Computed values

rev-vdW-DF2 run on schuetteite (Hg3SO6) (space group P3121, no. 152) finished: electron effective mass = 0.37 m_e
r2SCAN run on ordered Ca0.5Sr0.5TiO3 (space group Amm2, no. 38), -3% biaxial strain in the (001) plane finished: electron effective mass = 0.65 m_e
optB88-vdW run on In2GaAlS5O (space group Cm, no. 8) finished: electron effective mass = 0.17 m_e
PBEsol run on LaCuOS (space group P4/nmm, no. 129) finished: electron effective mass = 0.61 m_e
r2SCAN run on defect chalcopyrite CdGa2Se4, +2% biaxial strain in the (110) plane finished: electron effective mass = 0.16 m_e [expt.: unstrained CdGa2Se4 (I-4): electron mass 0.14 m_e (single crystal, 13 K, analysis of measured exciton spectra)]
optB88-vdW run on GeSi13 (space group R3m, no. 160), +2% biaxial strain in the (0001) plane finished: electron effective mass = 0.28 m_e
PBE run on TiSi2O6 (space group C2, no. 5), +2% biaxial strain in the (100) plane, other dimensions held (remark: doubtful) finished: electron effective mass = 6.75 m_e
BLYP run on P2S5 (space group Fdd2) finished: electron effective mass = 0.64 m_e
PBE run on rhombohedral LaAlO3 (space group R-3c), +2.25% uniaxial strain along [11-20] finished: electron effective mass = 0.71 m_e
PBEsol run on ScGaAl2N4 (space group P-42m), +1.5% shear strain between [001] and [100] finished: electron effective mass = 0.31 m_e
r2SCAN run on cubic RbPbCl3, at 0.5 GPa finished: electron effective mass = 0.27 m_e
PBE run on ordered Cd0.5Zn0.5In2O4 (space group F-43m, no. 216), +1.5% uniaxial strain along [001], other dimensions held finished: electron effective mass = 0.15 m_e
PBE+D3(BJ) run on ordered In0.25Ga0.75Se (space group P3m1, no. 156) finished: electron effective mass = 0.09 m_e
r2SCAN run on Sn3TeSe3S2 (space group R3, no. 146) finished: electron effective mass = 0.40 m_e
vdW-DF-C09 run on ordered InSe0.75S0.25 (space group P3m1, no. 156) finished: electron effective mass = 0.07 m_e
SCAN run on CSi2O6 (space group C222, no. 21) finished: electron effective mass = 0.54 m_e
PBE run on phenacite-type Ge3N4 finished: electron effective mass = 0.23 m_e
PBEsol run on Cu3TaAs2I2 (space group Cmm2), +0.75% biaxial strain in the (010) plane finished: electron effective mass = 1.27 m_e
PBEsol run on CuSbC2O6 (space group R-3, no. 148), at 1.5 GPa (remark: doubtful) finished: electron effective mass = 1.65 m_e
LDA run on Ge4STe3 (space group Pm) finished: electron effective mass = 0.17 m_e
LDA run on W2Se3S (space group Cm) (remark: doubtful) finished: electron effective mass = 0.46 m_e
GLLB-SC run on ordered Rb0.5Li0.5TaO3 (space group R32, no. 155), at 5 GPa finished: electron effective mass = 0.60 m_e
LDA run on tetragonal KNbO3, -1.5% uniaxial strain along [110] (remark: doubtful) finished: electron effective mass = 0.40 m_e
PBE run on NaCa2Nb3O10 (space group P4/mmm, no. 123) finished: electron effective mass = 0.47 m_e